Simulation summary

[hybrid DFT (HSE06)] Cs3SmSb2O6 (P-3m1, trigonal) (remark: 4f levels left out): computed E_gap = 3.90 eV
[hybrid DFT (HSE06)] Sr3CoO5 (I4/mcm, tetragonal): computed E_gap = 2.06 eV
[hybrid DFT (HSE06)] Ba2BePaS5 (P21, monoclinic): computed E_gap = 1.58 eV
[GW (G0W0@r2SCAN)] La2Ni2O5 (C2/c, monoclinic): computed E_gap = 2.22 eV
[hybrid DFT (HSE06)] Cs2NaAu3F12 (R-3, rhombohedral): computed E_gap = 4.74 eV
[hybrid DFT (HSE06)] C9H13N3O3 (P-1, triclinic): computed E_gap = 3.51 eV
[hybrid DFT (HSE06)] LiEuBS3 (Pnma, orthorhombic): computed E_gap = 2.01 eV
[hybrid DFT (HSE06)] Bi4O4I3Cl (Amm2): computed E_gap = 2.33 eV; vs experimental value: Bi4O4I3Cl (alloy, P4/nmm): band gap 1.81 eV (optical absorption edge)
[DFT (r2SCAN)] NaCa2EuF8 (I4/mmm, tetragonal): computed E_gap = 1.10 eV
[DFT (r2SCAN)] Y2S3 (P21/m, monoclinic): computed E_gap = 1.50 eV; vs experimental value: Y2S3 (monoclinic, P21/m): band gap 2.58 eV
[hybrid DFT (HSE06)] CuAu3F9 (C2221, orthorhombic): computed E_gap = 1.92 eV
[r2SCAN+rVV10] ClF (P21/c, monoclinic): computed E_gap = 2.39 eV
[hybrid DFT (HSE06)] SrAl2Br8 (P2/c, monoclinic): computed E_gap = 5.26 eV
[DFT (r2SCAN)] K2UZrS4 (P2/m): computed E_gap = 0.00 eV
[hybrid DFT (HSE06)] half-Heusler TiCoAs: computed E_gap = 1.75 eV
[hybrid DFT (HSE06)] Mg3TeO6 (R-3, rhombohedral): computed E_gap = 5.10 eV
[DFT (r2SCAN)] YbZr(PO4)2 (C2, monoclinic): computed E_gap = 0.00 eV
[hybrid DFT (HSE06)] Ba2BiScS5 (Cmc21, orthorhombic): computed E_gap = 1.61 eV
[DFT (r2SCAN)] Hf5ZnSb3 (P63/mcm): computed E_gap = 0.00 eV
[hybrid DFT (HSE06)] K3(B12H12)Cl (R-3m, rhombohedral): computed E_gap = 6.47 eV
[DFT (r2SCAN)] Na2ScCrS4 (P2/m, monoclinic): computed E_gap = 1.71 eV
[DFT (r2SCAN)] Sr2Pt3Zn4In (P-4m2, tetragonal): computed E_gap = 0.00 eV
[DFT (r2SCAN)] BaPuV2O8 (C2/m): computed E_gap = 1.25 eV
[hybrid DFT (HSE06)] Cs2KTaTe4 (I-42m, tetragonal): computed E_gap = 2.07 eV